compound & symmetry & system & method & remark & result & measured \\
\hline
Hg₃Zn₃Se₄Te₂ & Cm, #8 & -1.6% biaxial strain in the (100) plane & HSE06 & - & computed smallest direct gap 0.782 eV; energy relative to the unstrained cell 3.708 meV/atom; mean in-plane stress, positive in tension -1.217 GPa & - \\
ruthenium oxide (RuO₄) & C2/c, #15 & at 2 GPa & TASK & - & computed smallest direct gap 3.171 eV & - \\
calcium cadmium oxide (Ca₂CdO₃) & P3̄m1, #164 & - & evGW0@r2SCAN & - & computed smallest direct gap 4.631 eV & - \\
In₃Al₂PSb₄ & C2, #5 & +3% biaxial strain in the (001) plane & HSE06 & - & computed smallest direct gap 0.724 eV; hole mass (harmonic mean over directions) 0.116 m_e; energy relative to the unstrained cell 15.58 meV/atom; mean in-plane stress, positive in tension 2.663 GPa & - \\
strontium bismuth niobium oxide (Sr₂BiNbO₆) & C2/m, #12 & - & HSE06 & - & computed smallest direct gap 3.155 eV & - \\
indium aluminum gallium selenide (In₂AlGaSe₆) & R3m, #160 & -0.75% uniaxial strain along [11-20] & MS1 & - & computed smallest direct gap 0.941 eV & - \\
AlAgMo2O8 & P-3m1 & on the lattice of ScAgMo2O8 & HSE06 & - & computed smallest direct gap 4.922 eV & - \\
magnesium lanthanum tantalum oxide (Mg₂LaTaO₆) & R3̄, #148 & at 7.5 GPa & AM05 & - & computed smallest direct gap 4.374 eV & - \\
MgLi₂SiTe₄ & I4̄2m, #121 & - & r2SCAN-L & - & computed smallest direct gap 1.668 eV & - \\
ZnAsP & I212121 & on the lattice of CdAsP & HSE06 & - & computed smallest direct gap 1.575 eV & - \\
C₂H₁₈CdN₂O₁₂S₂ & P1̄, #2 & - & DD-RSH-CAM & - & computed smallest direct gap 10.05 eV & - \\
GaAl₃BP₅ & R3m, #160 & - & HSE06 & - & computed smallest direct gap 1.877 eV & - \\
In₄AlP₄Sb & Imm2, #44 & +3% biaxial strain in the (001) plane, other dimensions held & HSE06 & - & computed smallest direct gap 0.730 eV; median energy of the optical transitions 4.306 eV & - \\
In3AlAs2Sb2 & P-4m2 & +1.2% uniaxial strain along [100] & B3PW91 & - & computed smallest direct gap 0.715 eV & - \\
inverse perovskite Sr₃SnO & - & - & HSE12s & doubtful: the gap is so narrow that the bands may be crossed or inverted & computed smallest direct gap 0.131 eV & - \\
In₂Ga₅P₅Sb₂ & R3m, #160 & at 1 GPa & HSE06 & - & computed smallest direct gap 0.408 eV & - \\
Ag₃AsS₄ & Pmn2₁, #31 & +1% biaxial strain in the (100) plane & HSE06 & - & computed smallest direct gap 1.673 eV; hole mass (harmonic mean over directions) 0.913 m_e; energy relative to the unstrained cell 1.051 meV/atom; mean in-plane stress, positive in tension 0.763 GPa & - \\
Ge₂SnSSe₅ & Cm, #8 & - & r2SCAN+D3(BJ) & - & computed smallest direct gap 0.884 eV & - \\
cadmium indium sulfide (CdIn₂S₄) & R3m, #160 & on the lattice of ZnIn2S4 & CAM-B3LYP & - & computed smallest direct gap 3.396 eV & unstrained CdIn2S4 (phase not stated): smallest direct gap 2.65 eV (77 K, photovoltaic effect) \\
HgCdSeTe & P3m1, #156 & -1.2% uniaxial strain along [1-100] & HSE06 & - & computed smallest direct gap 0.161 eV & - \\
sodium lithium tungsten oxide (NaLiWO₄) & I4̄, #82 & on the lattice of NaLiCrO4 & HSE06 & - & computed smallest direct gap 6.947 eV & - \\
As₂S₃ & Pnma, #62 & on the lattice of Sb2S3 & rev-vdW-DF2 & - & computed smallest direct gap 0.653 eV & unstrained As2S3 (phase not stated): smallest direct gap 2.9 eV (single crystal, 10 K, strong direct-transition edge, optical absorption) \\
Ba2MgUO6 & Fm-3m & +3% biaxial strain in the (111) plane, other dimensions held & MGGAC & - & computed smallest direct gap 2.031 eV & - \\
SiO₂ & P6₃22, #182 & - & optB86b-vdW & - & computed smallest direct gap 5.450 eV & SiO2 (P42/mnm): optical gap 8.75 eV (single crystal, 290 K, optical absorption threshold) \\